First-principles data

Crystal	Symmetry	System	Method	Remark	net magnetic moment μ [μB per atom]	measured
cubic AlCoFeV(110) surface	F-43m, #216	5.9-Å-thick slab	DFT (LDA)	-	0.0	-
rhombohedral FeCo(11-20) surface	R-3m, #166	6.3-Å-thick slab	DFT-PBE	-	2.2	-
orthorhombic Ni3FeB2	Fmm2, #42	-	DFT-PBEsol	not the ground state	0.3	-
tetragonal BiCe2O2	I4/mmm, #139	-	DFT-PBEsol	-	0.2	-
RuCoNi	P3m1	-	DFT-r2SCAN	-	0.9	-
orthorhombic PdCo3	Imm2, #44	-	DFT-PBEsol	-	1.4	-
MgCo2	P63/mmc	-	DFT-PBEsol	-	0.8	-
MnFeP2S6	C2	-	HSEsol	-	0.9	-
tetragonal CoFe2Mn(110) surface	P4mm, #99	7.9-Å-thick slab	RPBE	-	2.1	-
CoO	-	(001) thin film, t ≈ 12 Å, outermost Co atoms replaced with Mg	rVV10+U	-	1.0	-
monoclinic Co3Sr2BaO6	C2, #5	-	DFT (LDA)	-	0.7	-
orthorhombic NiPtCoMn(110) surface	Pmm2, #25	6.4-Å-thick slab	DFT-PBEsol	-	1.6	-
orthorhombic Cu5Ni3Co4	Pmm2, #25	-	DFT-PBE	-	0.7	-
hexagonal CrLaGe3	P6_3/mmc, #194	-	DFT-r2SCAN	-	0.3	saturation moment per atom = 0.25 μB (hexagonal)
cubic Cu3Co	Pm-3m, #221	-	PW91	-	0.3	-
rhombohedral Fe2O3	R-3c, #167	-	PBE+U	-	2.0	Fe2O3 (γ, spinel, Fd-3m): saturation moment per atom = 0.46 μB